Computed values

| Crystal | Symmetry | Theory | Result | expt. |
|---|---|---|---|---|
| HgCdSb<sub>2</sub> | P2<sub>1</sub>2<sub>1</sub>2<sub>1</sub>, no. 19 | DFT-r2SCAN | net spin moment 0.00 μB/atom | - |
| CsNaH<sub>2</sub> | Cmcm, no. 63 | DFT-HSE06 | computed band gap 4.40 eV | - |
| Ti<sub>3</sub>Zn<sub>2</sub>B<sub>5</sub> | R-3m, no. 166 | DFT-PBE | cell volume per atom 10.6 Å^3/atom | - |
| Hf<sub>5</sub>C<sub>4</sub>S | P6<sub>3</sub>/mmc, no. 194 | DFT-PBE | computed band gap 0.00 eV | - |
| AgCuAl<sub>2</sub>S<sub>4</sub> | I-4, no. 82 | r²SCANh | net spin moment 0.00 μB/atom | - |
| NaGaH3 | C2/m | DFT-r2SCAN | ρ 2.38 g cm⁻³; energy above the lowest-energy combination of other phases -2 meV atom⁻¹; crystal binding energy relative to isolated atoms 2.37 eV/atom | - |
| Yb<sub>2</sub>AsI | P6<sub>3</sub>/mmc, no. 194 | DFT-r2SCAN | rigidity modulus 25.9 GPa; elastic modulus (E) 63 GPa | - |
| LaMn<sub>2</sub>AsF<sub>4</sub> | I-4m2, no. 119 | r²SCAN+U | maximum local moment m<sub>max</sub> 4.37 μB; net magnetization 0.00 T; E(lowest non-FM order) − E(FM) -60 meV per magnetic atom | - |
| Nb(BF<sub>4</sub>)F<sub>4</sub> | Pmmn, no. 59 | DFT-r2SCAN | net spin moment 0.00 μB/atom | - |
| ZrIrB | Pnma, no. 62 | DFT-r2SCAN | cell volume per atom 13.7 Å^3/atom | - |
| rubidium sesquioxide | I-43d, no. 220 | DFT-PBE | cell volume per atom 20.7 Å^3/atom | volume = 20.03 Å³/atom (diffraction) |
| PtSe<sub>2</sub>Br<sub>6</sub> | P-1, no. 2 | r²SCAN+rVV10 | cell volume per atom 29.9 Å^3/atom | - |
| Cs<sub>2</sub>Ag<sub>2</sub>F<sub>13</sub> | P-1, no. 2 | DFT-r2SCAN | ρ 4.04 g cm⁻³; energy above the lowest-energy combination of other phases -16 meV atom⁻¹; crystal binding energy relative to isolated atoms 2.49 eV/atom | - |
| CoRh | P4/mmm, no. 123 | DFT-r2SCAN | maximum local moment m<sub>max</sub> 2.25 μB; net magnetization 1.39 T; magnitude of the spin polarization at the Fermi level 54 %; E(lowest non-FM order) − E(FM) 43 meV per magnetic atom | - |
| Mn2Fe3Ti3O12 | P1 | r²SCAN+U | energy above the lowest-energy combination of other phases 23 meV atom⁻¹ | - |
| PbAl<sub>2</sub>Te<sub>4</sub> | I422, no. 97 | r²SCAN+rVV10 | net spin moment 0.00 μB/atom | - |